Computed values

| Formula | Space group | System | Method | Result | experimental value |
|---|---|---|---|---|---|
| Li₇TaO₆ | R3 | nitrogen dopant on an oxygen site (6-fold site), 16.7% N doping | DFT (PBEsol) | lattice constant a 5.609 Å; lattice constant c 14.59 Å; mean distance from the doped site to its 6 nearest neighbours 2.066 Å; change in volume per atom 2.559 % | - |
| Al₃InN₄ | P4̄3m | - | DFT (PBE) | lattice constant a 4.558 Å | - |
| TaSnS2Se2 | Pm | - | PBE+D3(BJ) | lattice constant a 5.809 Å; lattice constant b 3.577 Å; lattice constant c 6.630 Å | - |
| HfTa₃C₄ | R3̄m | nitrogen dopant on a carbon site (next to 2 Hf and 4 Ta), doped at 1 in 16, biaxially strained by +3% in the (111) plane | DFT (PBE) | lattice constant a 6.574 Å; lattice constant c 7.656 Å; mean distance from the doped site to its 6 nearest neighbours 2.344 Å; change in volume per atom -0.061 % | - |
| 1T-SnSe2 | P-3m1 | - | PBE+D3(BJ) | lattice constant a 3.847 Å; lattice constant c 5.976 Å | a = 3.811 Å (CdI2 type (C6)) |
| Sn3Ge3N8 | P-6 | - | DFT (r2SCAN) | lattice constant a 8.444 Å; lattice constant c 3.249 Å | - |
| Mo₂S₃Te | P3m1 | bismuth dopant on a tellurium site, 1 out of 4 | PBE+D3(BJ) | lattice constant a 3.216 Å; lattice constant c 12.54 Å; mean distance from the doped site to its 3 nearest neighbours 2.902 Å; change in volume per atom -0.024 % | - |
| Sc₃AlN₄ | C2/m | titanium dopant on a scandium site (site 1 of 2), 16.7% Ti doping | DFT (r2SCAN) | lattice constant a 10.22 Å; lattice constant b 3.079 Å; lattice constant c 5.359 Å; mean distance from the doped site to its 6 nearest neighbours 2.137 Å; change in volume per atom -2.953 % | - |
| wurtzite GaP | P63mc | - | DFT (PBE) | lattice constant a 3.880 Å; lattice constant c 6.393 Å; density 4.013 g/cm³; mean distance to the nearest neighbour 2.380 Å; mean distance from Ga to its 4 nearest neighbours 2.383 Å | GaP (P63mc): a = 3.842, c = 6.335 Å (nanostructure, synchrotron X-ray diffraction); GaP (zincblende, F-43m): density 4.14 g/cm³ (300 K) |
| Mo4S5Se3 | P3m1 | Bi substituting for S (site 5 of 5), 1 in 15 | PBE+D3(BJ) | lattice constant a 3.203 Å; lattice constant c 25.02 Å; mean distance from the doped site to its 3 nearest neighbours 2.887 Å; change in volume per atom 1.923 % | - |
| Cu₂SSe | P3m1 | antimony dopant on a selenium site (site 2 of 3), 11.1% Sb doping | DFT (PBEsol) | lattice constant a 3.798 Å; lattice constant c 16.97 Å; mean distance from the doped site to its 4 nearest neighbours 2.531 Å; change in volume per atom 1.019 % | - |
| orthorhombic CrB | - | - | DFT (r2SCAN) | lattice constant a 2.903 Å; lattice constant b 7.797 Å; lattice constant c 2.901 Å | a = 2.967, b = 7.853, c = 2.927 Å (polycrystal, X-ray diffraction, on the paper's own axes) |